cubic Nd3Co3GaAl8 (Pm-3m) by PBE -> formation energy -0.40 eV per atom
cubic Na2InSn (F-43m) by r2SCAN -> formation energy -0.18 eV per atom
rhombohedral Li2TaOsS6 (R3) by PBEsol -> formation energy -0.67 eV per atom
antifluorite dimagnesium silicide by vdW-DF2 -> formation energy -0.17 eV per atom [measured: formation enthalpy -67 kJ/mol]
rhombohedral ordered Cs0.5Rb0.5Br (R-3m) by PET-MAD-S 1.6 (machine-learned potential) -> formation energy -2.11 eV per atom
rhombohedral ScBiFe2O6 (R3), spins ferromagnetic by r2SCAN (remark: doubtful: it includes the strain energy of another functional's geometry) -> formation energy -1.96 eV per atom
tetragonal CdSnO2 (P4mm) by MACE-MPA-0 (machine-learned potential) (remark: doubtful: it includes the strain energy of another functional's geometry) -> formation energy -1.11 eV per atom
perovskite barium metastannate, started as Amm2 by PBE (remark: doubtful: it includes the strain energy of another functional's geometry) -> formation energy -2.11 eV per atom